DFT results

crystal	space group	case	lab value	theory	result
NaAgF₂	P2₁/m, no. 11	under uniaxial strain of +1% in the [100] direction	-	LMBJ	theoretical Eg (direct) 4.066 eV
CdN₆	C2, no. 5	-	-	vdW-DF-cx	theoretical Eg (direct) 2.371 eV
Na2ScSbS4	P2/m	-	-	RS-DDH	theoretical Eg (direct) 2.388 eV
In₅As₄Sb	I-4m2, no. 119	-	-	HSE12	theoretical Eg (direct) 0.458 eV
KAuI₂	C2/m, no. 12	lattice fixed to that of TlAuI₂	-	B1WC	theoretical Eg (direct) 4.037 eV
Cu₂SiO₃	Cmc2₁, no. 36	+0.8% (100) biaxial strain	-	optB88-vdW	theoretical Eg (direct) 1.139 eV
ScInN₂	R-3m, no. 166	-	-	hybrid DFT (HSE06)	theoretical Eg (direct) 3.641 eV
MgCd₃S₂Te₂	Pm, no. 6	-	-	hybrid DFT (HSE06)	theoretical Eg (direct) 1.494 eV
HfSSe	P3m1, no. 156	-	-	AK13	theoretical Eg (direct) 2.203 eV
InSeF	C2/m, no. 12	-	-	HSE06+D3(BJ)	theoretical Eg (direct) 2.412 eV; hole eff. mass (directional harmonic avg.) 0.641 m₀; isotropic shear modulus μ (Hill approximation) 12.97 GPa; polycrystalline Young's modulus (Hill) 34.34 GPa; Poisson's ratio (Hill) 0.324
Ba₂LaSbO₆	Fm-3m, no. 225	lattice fixed to that of Ba₂HoSbO₆	-	r2SCAN+SOC	theoretical Eg (direct) 5.124 eV
NaLiSeO₄	F-43m, no. 216	-	-	hybrid DFT (HSE06)	theoretical Eg (direct) 5.224 eV
Rb₂ZrCl₂Br₄	C2/m, no. 12	under uniaxial strain of +2% in the [010] direction	-	hybrid DFT (HSE06)	theoretical Eg (direct) 4.106 eV
HgPtCl6	C2/m	+1.5% uniaxial strain along [001]	-	HSE06+D3	theoretical Eg (direct) 2.594 eV; strain energy per atom 0.334 meV atom⁻¹; σ (uniaxial, tension positive) 0.344 GPa
AgMg₂AlS₄	I-42m, no. 121	-	-	DD-r2SCANH	theoretical Eg (direct) 4.590 eV
cubic CeO₂	-	shear strain of +3% between the [001] and [110] directions	unstrained CeO2 (cubic fluorite, Fm-3m): smallest direct gap = 3.27 eV (powder, UV-vis absorption)	DFT (PBEsol)	theoretical Eg (direct) 2.052 eV
CdGeN2	I-42d	-	-	revM11	theoretical Eg (direct) 7.559 eV
InAl₂PAs₂	I-4m2, no. 119	-	-	DSH	theoretical Eg (direct) 2.100 eV
Lu₂Ga₂P₂SbAs	P2, no. 3	lattice fixed to that of In₂Ga₂P₂SbAs	-	r2SCAN+rVV10	theoretical Eg (direct) 0.858 eV
MgHfN₂	R-3m, no. 166	under uniaxial strain of -1.5% in the [0001] direction	-	OFR2	theoretical Eg (direct) 2.429 eV
YSbV₂O₈	P2, no. 3	-	-	DFT (PBEsol)	theoretical Eg (direct) 2.433 eV
InGa₃Al₂N₆	P-4m2, no. 115	-	-	hybrid DFT (HSE06)	theoretical Eg (direct) 2.687 eV
wurtzite MgSe	P6₃mc, no. 186	under uniaxial strain of -0.75% in the [11-20] direction	unstrained MgSe (zinc blende, F-43m): band gap = 4.05 eV (300 K)	DFT (PBEsol)	theoretical Eg (direct) 2.541 eV
ZnCN₂	I-42d, no. 122	under uniaxial strain of -1.5% in the [110] direction	-	hybrid DFT (HSE06)	theoretical Eg (direct) 5.262 eV; strain energy per atom 0.548 meV atom⁻¹; σ (uniaxial, tension positive) -0.886 GPa